HSEsol run on tetragonal Pb2CdHgSe4 (I-42m, no. 121) finished: theoretical smallest direct gap = 1.196 eV
HSE run on monoclinic CdHgZn8Se6Te4 (C2, no. 5) finished: volume per atom = 26.5 Å³/atom
r2SCAN+D3(BJ) run on SbN2F5 (Immm) (remark: doubtful) finished: hole effective mass (harmonic mean over directions) = 5.139 m_e
r²SCAN run on monoclinic Cu2HgSnSSe3 (Cm, no. 8), -1.5% uniaxial strain along [001] finished: maximum first-shell bond length around tin = 2.580 Å, ⟨ε_⊥⟩ = 0.509 %
HISS run on monoclinic Y2FeCoGe4 (C2, no. 5), +2.25% biaxial strain in the (001) plane finished: theoretical E_g = 0.00 eV
rMS-RPBEl run on hexagonal U2Hf (P6/mmm, no. 191) finished: volume per atom = 19.6 Å³/atom
v2-sregTM run on orthorhombic AgCu2 (Cmcm, no. 63), +4.5% shear strain between [100] and [010] finished: N(E) within ~0.2 eV of E_F = 0.304 states/eV per atom
PET-OMat-S (machine-learned potential) run on orthorhombic ZnPt4Ni2Pd2 (Imm2, no. 44) finished: bulk modulus B = 196 GPa
rVV10 run on trigonal VPt2SSe5 (P3m1, no. 156), spins alternating (10-10) planes finished: theoretical density = 7.536 g/cc, average nearest-neighbor distance ⟨d_NN⟩ = 2.532 Å
BLYP run on rhombohedral SrZrSb2 (R-3m, no. 166) finished: N(E) within ~0.2 eV of E_F = 0.221 states/eV per atom, ⟨v_F⟩ = 5.252 10⁵ m/s
GGA-PBEsol run on rhombohedral Li3AgAl4O8 (R-3m, no. 166) finished: theoretical E_g = 3.72 eV
r2SCAN+SOC run on rhombohedral RbPbI3 (R-3c, no. 167) finished: hole effective mass (harmonic mean over directions) = 0.209 m_e
GGA-PBEsol run on tetragonal Pd2AgSb (P4/mmm, no. 123) finished: bulk modulus B = 140 GPa
LDA run on tetragonal Ti3Ta5 (P4/mmm, no. 123) finished: N(E) within ~0.2 eV of E_F = 1.929 states/eV per atom
GGA-PBEsol run on Gd2Pt5Si2 (P4/mmm) finished: minimum optical phonon frequency ω_min at the Γ point (imaginary modes negative) = 70.80 cm-1
SevenNet-0 (machine-learned potential) run on orthorhombic La2Ag3Pd (Pmm2, no. 25) finished: minimum optical phonon frequency ω_min at the Γ point (imaginary modes negative) = 24.48 cm-1
HSE run on monoclinic Ba4SiF4 (C2/m, no. 12) finished: theoretical E_g = 0.00 eV
r²SCAN run on B4N2PAs (Cm) finished: volume per atom = 10.3 Å³/atom
HSE run on Au5Sn (R32), +4.5% shear strain between [0001] and [1-100] finished: N(E) within ~0.2 eV of E_F = 0.223 states/eV per atom
r²SCAN run on cubic Li2PbSn (F-43m, no. 216) finished: minimum optical phonon frequency ω_min at the Γ point (imaginary modes negative) = 86.29 cm-1
LDA run on trigonal GaAlP2 (P3m1, no. 156) finished: volume per atom = 19.9 Å³/atom
GGA-PBEsol run on tetragonal Zr2WC2 (P4/mbm, no. 127) finished: volume per atom = 12.7 Å³/atom
GGA-PBEsol run on monoclinic YScAl4N6 (Pm, no. 6) finished: a-axis lattice constant = 5.260 Å, b = 3.046 Å, c = 7.445 Å, theoretical density = 4.535 g/cc, average nearest-neighbor distance ⟨d_NN⟩ = 2.091 Å, cell angle beta (conventional cell) = 90.16 deg
rSCAN run on orthorhombic Sr4TaNbN2O6 (Amm2, no. 38) finished: theoretical smallest direct gap = 1.285 eV
r²SCAN run on tetragonal Yb4Bi2O (I4/mmm, no. 139) finished: volume per atom = 24.8 Å³/atom
SCAN run on CrVO4-type PVO4 (Cmcm, no. 63), spins parallel finished: largest on-site spin moment = 1.861 μ_B; vs measured: PVO4 (Cmcm): ordered moment 0.8 μB (for V, 2 K, neutron powder diffraction)
rSCAN run on orthorhombic V3RhPt4 (Amm2, no. 38), at 16 GPa finished: N(E) within ~0.2 eV of E_F = 0.924 states/eV per atom
GGA-PBEsol run on monoclinic NbAu6Ag (C2/m, no. 12) finished: N(E) within ~0.2 eV of E_F = 0.444 states/eV per atom
GGA-PBEsol run on orthorhombic Ca2Ga2O5 (Ima2, no. 46), +1% biaxial strain in the (001) plane (remark: doubtful) finished: hole effective mass (harmonic mean over directions) = 1.032 m_e
r²SCAN run on monoclinic MgBeMn2Te4 (Cm, no. 8), +3% uniaxial strain along [010] finished: CBM effective mass = 2.10 m_e
vdW-DF-cx run on tetragonal PtNi6Cu (P4/mmm, no. 123) (remark: doubtful: it includes the strain energy of another functional's geometry) finished: ΔE_f = 0.00 eV per atom
TASK run on Cu2MnCl4 (I-4) finished: net spin moment = 0.71 μ_B/atom